DFT results

According to r²SCAN+U, Mg₁₁CoMo₁₂O₄₈ (space group C2) has a K_0 of 22 GPa.

At the r²SCAN+rVV10 level, boron arsenate (BAsO₄) (space group Cc) shows a K_0 of 66 GPa. Experiment gives BAsO4 (I-4) a bulk modulus of 49 GPa (powder, high-pressure X-ray diffraction).

According to r²SCAN, Li₃Mg₂Hf₂O₆N (space group C2/m) has a K_0 of 128 GPa.

According to r²SCAN, NaCu₂O₂ (space group Pnma) has a K_0 of 74 GPa.

According to r²SCAN, Ba₄Zn₃Fe₂Si₃O₁₆ (space group P1) has a K_0 of 75 GPa.

According to r²SCAN, BVO (BiVO₄) (space group C2) has a K_0 of 84 GPa. In experiments on BiVO4 (C2/c), the bulk modulus is 150 GPa.

According to r²SCAN+U, CdSnMo₂O₆ (space group R3) has a K_0 of 180 GPa.

According to r²SCAN, TiGeO4 (space group P2/c) has a K_0 of 248 GPa.

At the r²SCAN level, Ti₄Ni₃Sn₄ (space group P4̄3m) shows a K_0 of 120 GPa.

According to r²SCAN+rVV10, Ag₁₀Cu₈Mg₂O₁₅ (space group I4₁/a) has a K_0 of 125 GPa.

According to r²SCAN+U, SrCu3O4 (space group Pm-3n) has a K_0 of 154 GPa.

At the r²SCAN level, LiMnP (space group Pbam) shows a K_0 of 56 GPa.